| formula | space group | system | functional | remark | result | experiment |
|---|---|---|---|---|---|---|
| Au2CaCd | Fm-3m | - | DFT (PBEsol) | - | density of electronic states g(E) within roughly 0.2 eV on either side of the Fermi level 0.378 states/eV per atom; average Fermi velocity 9.423 10⁵ m/s; VRH shear modulus G 19.26 GPa; isotropic Young's modulus in the Voigt–Reuss–Hill (VRH) scheme 53.41 GPa; stiffness matrix element C11 91.14 GPa; stiffness matrix element C12 72.01 GPa | - |
| α-caesium chloride | - | (001) plane strained biaxially by +1.5% | PET-OMat-S (machine-learned potential) | - | E_strained − E_unstrained 1.845 meV atom⁻¹; mean in-plane stress (negative in compression) 0.516 GPa | - |
| Ge3Si | P-4m2 | - | DFT-LDA | - | average volume per atom 21.2 Å3/atom | - |
| FeH2InSe4 | Pm | - | r2SCAN meta-GGA | doubtful: it includes the strain energy of another functional's geometry | heat of formation -0.11 eV/atom | - |
| 211 MAX phase vanadium aluminium carbide | - | (0001) plane strained biaxially by -1% | PET-OMAD-S (machine-learned potential) | - | average volume per atom 11.5 Å3/atom | - |
| H2O (dihydrogen monoxide) | P4_2nm | - | HSE06@PBE | - | calculated electronic band gap 7.29 eV | H2O (ice, P63/mmc): optical gap 7.4 eV (ultraviolet absorption edge) |
| SiSnW | Cmcm | cell parameters taken from WGeSi | DFT-LDA | - | mean nearest-neighbour (NN) spacing 2.605 Å; average nearest-neighbor distance at the 10-coordinate Sn site 2.659 Å | - |
| B2 PtTi | Pm-3m | - | PET-OMat-S (machine-learned potential) | - | average volume per atom 16.0 Å3/atom | volume 16.26 Å³/atom (diffraction) |
| Co6Ge6Hf | P6/mmm | under uniaxial strain of -1% in the [11-20] direction | DFT (PBE) | - | density of electronic states g(E) within roughly 0.4 eV on either side of the Fermi level 0.673 states/eV per atom | - |
| GeO8Si2Sn | P1 | (001) plane strained biaxially by +1% | DFT-LDA | - | electron band mass 0.56 m_0 | - |
| Mg2ZnO3 | I4/mmm | - | DFT (PBE) | - | calculated lowest direct bandgap 3.145 eV | - |
| AuKO6Se | P312 | - | DFT (PBE) | - | heat of formation -0.60 eV/atom | - |
| BaSe2Zn | P3m1 | at a pressure of 1 GPa | AM05 | - | average volume per atom 32.2 Å3/atom | - |
| TiSnPtSe6 | Cm | - | PBE+D3(BJ) | - | average volume per atom 22.2 Å3/atom | - |
| Co5Ni3Al18 | Cm | - | DFT (PBE) | - | highest spin magnetic moment among all atomic sites 0.000 μB | - |
| BaMgSi | P4/nmm | - | r2SCAN meta-GGA | - | density of electronic states g(E) within roughly 0.2 eV on either side of the Fermi level 0.094 states/eV per atom; VRH shear modulus G 25.85 GPa; isotropic Young's modulus in the Voigt–Reuss–Hill (VRH) scheme 62.81 GPa; stiffness matrix element C11 83.24 GPa; stiffness matrix element C12 10.35 GPa; stiffness matrix element C13 22.90 GPa | - |